Computed values

- Zn4CoHf5 (space group P4/mmm): PBEsol volume 16.8 Å³ per atom
- MoNa4N2SO (space group P1): PET-MAD-S 1.6 (machine-learned potential) volume 17.5 Å³ per atom
- BiInCsH (space group P3m1): HSE06 volume 33.8 Å³ per atom
- Ni3GeSe4 (space group I-42m): PBEsol volume 19.4 Å³ per atom
- RuCa2Si2 (space group C2/m): r2SCAN+rVV10 volume 20.5 Å³ per atom
- In3ZnAu2Y2Ca (space group Imm2): r2SCAN volume 22.8 Å³ per atom
- PdRb2Se2 (space group Immm): r2SCAN+SOC volume 29.6 Å³ per atom
- ordered RbAlSe1.5S0.5 (space group P1): r2SCAN-L volume 30.5 Å³ per atom
- MgBaGe (space group Pnma): PBEsol volume 27.5 Å³ per atom; vs expt.: MgBaGe (P4/nmm): volume = 28.42 Å³/atom (diffraction)
- ordered PbTe0.5Se0.5 (space group Pmmm): r2SCAN volume 32.2 Å³ per atom
- BiLuO4 (space group P2/c): PBEsol volume 12.5 Å³ per atom
- ordered Mg0.5Hg0.5Se (space group Pmn2_1): PBEsol volume 27.5 Å³ per atom
- K3ScF6 (space group C2/m): r2SCAN volume 17.3 Å³ per atom
- zinc monoxide (space group I4cm): r2SCAN volume 13.2 Å³ per atom; vs expt.: ZnO (P63mc): volume = 11.90 Å³/atom (298 K, diffraction)
- Pt2Pd8Bi (space group C2/m): PBEsol volume 15.3 Å³ per atom
- Al8Ni3CoRu4 (space group I4/mmm): PET-OMat-S (machine-learned potential) volume 12.8 Å³ per atom